First-principles data

Task: estimate the GFN1-xTB (tight binding) result for ZrGeSi₄N₈ (F4̄3m, no. 216).
Answer: cell volume per atom 10 Å³ per atom

Task: estimate the DFT-LDA result for ordered In₀.₇₅Ga₀.₂₅As (R3m, no. 160) (ε_biax = +0.8% in the (0001) plane).
Answer: cell volume per atom 26 Å³ per atom

Task: estimate the DFT-LDA result for CuCoPtNi (Pmmm, no. 47) (ε_biax = +1.5% in the (100) plane).
Answer: cell volume per atom 12 Å³ per atom

Measurements on unstrained CaSi (Cmcm) find a volume of 24.22 Å³/atom (diffraction).
Task: estimate the GGA-PBE result for CrB-type calcium monosilicide (uniaxial [010] strain of -1%).
Answer: cell volume per atom 24 Å³ per atom

Q: What does MACE-MPA-0 (machine-learned potential) give for titanium orthosilicate (Cc, no. 9)?
A: The cell volume per atom is 19 Å³ per atom.

Q: What does PET-OMat-S (machine-learned potential) give for Au2CuSn3 (P-3m1) (-1% uniaxial strain along [1-100])?
A: The cell volume per atom is 22 Å³ per atom.

Task: estimate the Stillinger-Weber (force field) result for ordered Cd₀.₅Zn₀.₅S₀.₅Se₀.₅ (P3m1, no. 156) (uniaxial [0001] strain of -1.6%).
Answer: cell volume per atom 23 Å³ per atom

Experimentally, Cd (P63/mmc) has a volume of 21.59 Å³/atom (diffraction).
Task: estimate the PET-OMat-S (machine-learned potential) result for Cd (Fm-3m).
Answer: cell volume per atom 23 Å³ per atom